Simulation summary

[PBE] GeSi4C5 [Cm], at 8 GPa: unit-cell parameter a = 10.27 angstrom, cell parameter along the b axis = 3.097 angstrom, c = 7.585 angstrom, ρ = 3.877 g/cm3, average nearest-neighbor distance = 1.881 angstrom, shortest bond length from Si to its first coordination sphere = 1.865 angstrom
[PBE] Sb₂AlP₂As [I4̄m2, tetragonal]: formation enthalpy = 0.1 eV per atom
[PBE] Sr₄ScNbSe₈ [C2/m, monoclinic], pressure: 2 GPa: unit-cell parameter a = 16.26 angstrom, cell parameter along the b axis = 5.053 angstrom, c = 10.06 angstrom, ρ = 4.736 g/cm3, average nearest-neighbor distance = 2.699 angstrom, shortest bond length from Nb to its first coordination sphere = 2.526 angstrom
[PBEsol] SnGe3Te4 [Pm] (remark: doubtful: the gap is so narrow that the bands may be inverted): effective mass of electrons = 0.19 m0
[PBEsol] Pt₂InBi [Pmn2₁, orthorhombic]: ρ = 14.87 g/cm3, average nearest-neighbor distance = 2.757 angstrom, unit-cell parameter a = 4.224 angstrom, cell parameter along the b axis = 6.707 angstrom, c = 5.626 angstrom, average distance from the Bi site to its 6 nearest neighbors = 2.931 angstrom
[revPBE] LaFeSi [P4/nmm], +1% uniaxial strain along [110]: D(E) averaged from about 0.2 eV below to about 0.2 eV above EF = 0.942 states/eV per atom, strain energy = 0.926 meV atom⁻¹, uniaxial stress (+ tensile, − compressive) = 1.571 GPa
[MACE-MPA-0+D3(BJ) (machine-learned potential)] Al2NP [P-6m2] (remark: without LO-TO splitting): highest-frequency Γ mode without LO–TO splitting = 699 cm-1
[r2SCAN+rVV10] SnSiO₄ [R3̄m, rhombohedral], pressure: 2 GPa: effective mass of electrons = 0.58 m0
[r2SCAN] Ba₂Ta₂O₇ [Imma, orthorhombic], +1.5% biaxial strain parallel to (010): atomic volume = 15 Å³ per atom
[PBE] L10 TiGa [P4/mmm, tetragonal]: D(E) averaged from about 0.2 eV below to about 0.2 eV above EF = 0.734 states/eV per atom, mean carrier speed at the Fermi energy = 4.135 10⁵ m/s
[HSE06] cubic CsCdCl₃: calculated minimum direct energy gap = 3.151 eV; vs experimental value: CsCdCl3 (P63/mmc): optical gap = 4.75 eV (optical absorption)
[MACE-MPA-0 (machine-learned potential)] LaAgOSe [P3m1, trigonal] (remark: doubtful): min. optical phonon freq. at Γ (imag. as negative) = 21.55 cm-1